First-principles data

MS0 run on indium telluride In₂Te₅ (C2/m, no. 12) finished: electron effective mass = 0.30 m₀
MACE-MPA-0 (machine-learned potential) run on ZrNbGe₂Sb₂ (P4mm, no. 99), -1% biaxial strain parallel to (001) finished: total energy per atom referenced to zero strain = 3.638 meV per atom, half-trace of the in-plane stress tensor (compression negative) = -2.954 GPa
PBEsol run on nickel palladium platinum antimonide NiPd₂Pt₃Sb₆ (R-3, no. 148) finished: average DOS within approximately ±0.4 eV of the Fermi level = 0.509 states/eV per atom, modulus of rigidity (Hill average) = 35.43 GPa, modulus of elasticity (Hill average) = 97.51 GPa, max. Γ phonon freq. (computed cell) = 213.8 cm⁻¹, enthalpy of mixing ΔH_mix from the P-3m1 end members NiPtSb₂ and PdPtSb₂ = 10.43 meV per atom, polycrystalline Poisson's ratio ν (Hill average) = 0.376
TPSS run on MnCu2Al Heusler alloy (Fm-3m) finished: atomic volume = 13 Å³/atom; vs experiment: volume 13.17 Å³/atom (diffraction)
r2SCAN+rVV10 run on 1T-TiSe₂ finished: mass density = 5.173 g/cc, average nearest-neighbor distance = 2.549 Å, cell parameter a = 3.542 Å, unit-cell parameter c = 6.079 Å, avg. NN distance at the Ti site (6 neighbors) = 2.549 Å; vs experiment: density 5.26 g/cm³ (hexagonal), a = 3.54, c = 6.01 Å (1T)
r²SCAN run on Sn2Ge7CSi2 (P1) finished: mean bond length at the C site for 4-fold coordination = 2.055 Å
PBEsol run on MgSc₂CSb (P4/mmm, no. 123) finished: atomic volume = 18 Å³/atom
PBEsol run on yttrium aluminum fluoride YAlF₆ (Fm-3m, no. 225) finished: calculated direct gap E_g,dir = 7.455 eV